La2Fe2I (P63/mmc): theory against experiment

Volume
- calculated, r²SCAN+rVV10: 26.63 Å³/atom
- calculated, PBE: 26.11 Å³/atom
- experiment: 26.19 Å³/atom (293 K, diffraction)